At the r2SCAN+D3(BJ) level, Br_Se (6-fold site) in Sc2Se3 (scandium(III) selenide) (R-3m) (site fraction 1/21) shows a lattice constant a of 3.852 Å, a lattice constant c of 28.09 Å, a mean distance from the doped site to its 6 nearest neighbours of 2.974 Å and a change in volume per atom of 0.362 %.
According to DFT-r2SCAN, Li substituting for V (site 1 of 3) in V5S8 (C2/m) (1 in 10) has a lattice constant a of 11.62 Å, a lattice constant b of 6.793 Å, a lattice constant c of 8.139 Å, a mean distance from the doped site to its 6 nearest neighbours of 2.526 Å and a change in volume per atom of 4.457 %.
At the DFT-r2SCAN level, ordered Sn0.125Ge0.25Si0.625 (Amm2) shows a lattice constant a of 3.972 Å, a lattice constant b of 7.987 Å and a lattice constant c of 11.29 Å.
According to DFT-r2SCAN, In substituting for Hg in MgHgZnSe3 (P3m1) (1 in 4) has a lattice constant a of 4.204 Å, a lattice constant c of 10.37 Å, a mean distance from the doped site to its 4 nearest neighbours of 2.635 Å and a change in volume per atom of 1.366 %.
At the DFT-r2SCAN level, Ag_Ti in Hf2NbTi2C5 (R-3m) (site fraction 1/8) shows a lattice constant a of 3.193 Å, a lattice constant c of 38.88 Å, a mean distance from the doped site to its 6 nearest neighbours of 2.321 Å and a change in volume per atom of 1.165 %.
At the DFT-PBEsol level, CeIrGe3 (I4mm) shows a lattice constant a of 4.370 Å and a lattice constant c of 9.973 Å. Measurements on it find a = 4.409, c = 10.032 Å.
At the DFT-r2SCAN level, Se substituting for Sb in Ga2Al2P3Sb (Pm) (1 in 4) shows a lattice constant a of 5.612 Å, a lattice constant b of 3.942 Å, a lattice constant c of 7.941 Å, a mean distance from the doped site to its 4 nearest neighbours of 2.556 Å and a change in volume per atom of -1.460 %.
At the DFT-r2SCAN level, B substituting for Zn (site 2 of 2) in CdZn2Te3 (C2221) (1 in 8) shows a lattice constant a of 6.256 Å, a lattice constant b of 18.41 Å, a lattice constant c of 6.238 Å, a mean distance from the doped site to its 4 nearest neighbours of 2.406 Å and a change in volume per atom of -2.351 %.
According to DFT-r2SCAN, Pb substituting for Sb in Cu3SbS4 (Pmn21) (1 in 4) has a lattice constant a of 7.568 Å, a lattice constant b of 6.556 Å, a lattice constant c of 6.283 Å, a mean distance from the doped site to its 4 nearest neighbours of 2.556 Å and a change in volume per atom of 0.691 %.
At the DFT-r2SCAN level, Ca2Rh4InSb3 (P-4m2) shows a lattice constant a of 4.360 Å and a lattice constant c of 11.05 Å.
At the DFT-PBEsol level, Cr_Mo in TiTaMoRh (F-43m) (site fraction 1/8) shows a lattice constant a of 6.243 Å, a mean distance from the doped site to its 8 nearest neighbours of 2.676 Å and a change in volume per atom of -0.705 %.
According to r2SCAN+D3(BJ), SbBrCl3 (P1) has a lattice constant a of 6.809 Å, a lattice constant b of 6.867 Å and a lattice constant c of 7.634 Å.
According to DFT-r2SCAN, Ga_In (site 6 of 7) in In7P2As2Sb3 (R3m) (x_Ga = 3.57%) has a lattice constant a of 4.405 Å, a lattice constant c of 75.64 Å, a mean distance from the doped site to its 4 nearest neighbours of 2.574 Å and a change in volume per atom of -0.727 %.
According to DFT-r2SCAN, Ru_Ga (site 1 of 2) in In3Ga2Al3P8 (Cm) (site fraction 1/4) has a lattice constant a of 25.88 Å, a lattice constant b of 3.997 Å, a lattice constant c of 6.871 Å, a mean distance from the doped site to its 4 nearest neighbours of 2.283 Å and a change in volume per atom of -0.705 %.
At the DFT-r2SCAN level, Hf substituting for Zn (site 2 of 2) in 4H-ZnS (P63mc) (1 in 16) shows a lattice constant a of 3.834 Å, a lattice constant c of 12.56 Å, a mean distance from the doped site to its 4 nearest neighbours of 2.469 Å and a change in volume per atom of 2.114 %.
At the DFT-r2SCAN level, Ir substituting for Au in Au (Fm-3m) (1 in 27) shows a lattice constant a of 4.113 Å, a mean distance from the doped site to its 12 nearest neighbours of 2.884 Å and a change in volume per atom of -0.740 %.
At the DFT-PBEsol level, Mn_Co (next to 6 Co, 2 Ni and 4 Ru) in RuCo2Ni (Pmm2) (site fraction 1/16) (remark: doubtful) shows a lattice constant a of 2.522 Å, a lattice constant b of 4.054 Å, a lattice constant c of 4.387 Å, a mean distance from the doped site to its 12 nearest neighbours of 2.511 Å and a change in volume per atom of 0.104 %.
At the DFT-r2SCAN level, MgCd2ZnO4 (C2/m) shows a lattice constant a of 10.64 Å, a lattice constant b of 3.148 Å and a lattice constant c of 5.451 Å.
At the DFT-r2SCAN level, Ni6InGa (P4/mmm) shows a lattice constant a of 3.635 Å and a lattice constant c of 7.181 Å.
At the DFT-r2SCAN level, CuNiO2 (P6_3/mmc) shows a lattice constant a of 2.915 Å and a lattice constant c of 11.24 Å.
At the r2SCAN+D3(BJ) level, Sc_Zr in ZrGeSSe3 (Cmc2_1) (site fraction 1/6) shows a lattice constant a of 3.700 Å, a lattice constant b of 14.79 Å, a lattice constant c of 10.44 Å, a mean distance from the doped site to its 8 nearest neighbours of 2.748 Å and a change in volume per atom of -0.493 %.
At the DFT-HSE06 level, F_O (2-fold site) in RbIO3 (rubidium iodate) (Pmn2_1) (site fraction 1/24) shows a lattice constant a of 6.423 Å, a lattice constant b of 4.652 Å, a lattice constant c of 6.494 Å, a mean distance from the doped site to its nearest neighbour of 2.481 Å and a change in volume per atom of 1.003 %.
According to DFT-r2SCAN, SrSi2 (strontium disilicide) (R-3m) has a lattice constant a of 3.955 Å and a lattice constant c of 32.12 Å.
According to DFT-r2SCAN, Au2Ga2Sb (P6_3/mmc) has a lattice constant a of 4.321 Å, a lattice constant c of 12.96 Å, a density of 10.38 g/cm³, a mean distance to the nearest neighbour of 2.662 Å and a shortest distance between two atoms of 2.599 Å.
At the DFT-r2SCAN level, Ge substituting for As (site 2 of 5) in Ga2Al4As5Sb (Cm) (1 in 15) shows a lattice constant a of 13.56 Å, a lattice constant b of 4.037 Å, a lattice constant c of 11.59 Å, a mean distance from the doped site to its 4 nearest neighbours of 2.423 Å and a change in volume per atom of 0.074 %.
At the DFT-r2SCAN level, In5AlP2As4 (P3m1) shows a lattice constant a of 4.207 Å and a lattice constant c of 20.82 Å.
At the DFT-r2SCAN level, HfTa4C5 (I4/m) shows a lattice constant a of 7.101 Å, a lattice constant c of 4.495 Å, a density of 14.10 g/cm³, a mean distance to the nearest neighbour of 2.231 Å and a shortest distance between two atoms of 2.228 Å.
At the DFT-r2SCAN level, Nb_Hg in β-mercury sulfide (F-43m) (site fraction 1/16) shows a lattice constant a of 5.937 Å, a mean distance from the doped site to its 4 nearest neighbours of 2.402 Å and a change in volume per atom of 0.447 %.
According to DFT-r2SCAN, NaPd3Si2 (Imm2) has a lattice constant a of 7.059 Å, a lattice constant b of 9.756 Å and a lattice constant c of 5.689 Å.
At the DFT-PBEsol level, Cr substituting for Fe in FeRh2Se4 (P-1) (1 in 4) shows a lattice constant a of 3.653 Å, a lattice constant b of 6.252 Å, a lattice constant c of 6.371 Å, a mean distance from the doped site to its 8 nearest neighbours of 2.545 Å and a change in volume per atom of 1.310 %.
At the DFT-r2SCAN level, ZrCuGeAs (P4/nmm) shows a lattice constant a of 3.712 Å, a lattice constant c of 9.666 Å, a density of 7.538 g/cm³, a mean distance to the nearest neighbour of 2.607 Å and a shortest distance between two atoms of 2.503 Å. Experiment gives ZrCuGeAs (P4/nmm) a = 3.716, c = 9.564 Å (single crystal, single-crystal X-ray diffraction).
According to rVV10, Mo3VS6Se2 (P3m1) has a lattice constant a of 3.251 Å and a lattice constant c of 24.92 Å.